DFT (PBEsol) run on BaSrZr2O6 [I-42m], (100) surface, 11.6 Å film finished: electron affinity = 2.36 eV
PBE+D3 run on BiSbSeTe2, sheet finished: electron affinity = 4.38 eV
DFT (LDA) run on WMoS2Se2 [Pm], sheet, 1 layer finished: electron affinity = 4.25 eV
DFT (PBEsol) run on In2AlP3 [P3m1], (11-20) surface, 6.1 Å film finished: electron affinity = 4.82 eV
DFT (LDA) run on (0 0 1) alpha-Sn surface [Fd-3m], 10.0-Å-thick slab passivated with hydrogen finished: electron affinity = 4.60 eV
DFT (r2SCAN) run on (0 0 1) rocksalt RbCl surface, 6.7 Å thick finished: electron affinity = 0.79 eV; vs measured: RbCl (Fm-3m): electron affinity 0.5 eV (film, photoelectric yield with synchrotron radiation)
DFT (PBE) run on stishovite (SiO2) [P42/mnm], (110) surface, 6.0 Å film finished: electron affinity = 4.14 eV; vs measured: SiO2 (amorphous): electron affinity 0.9 eV (298 K)
rSCAN run on HfTiO4 [I-4m2], (100) surface, 7.7 Å film finished: electron affinity = 3.70 eV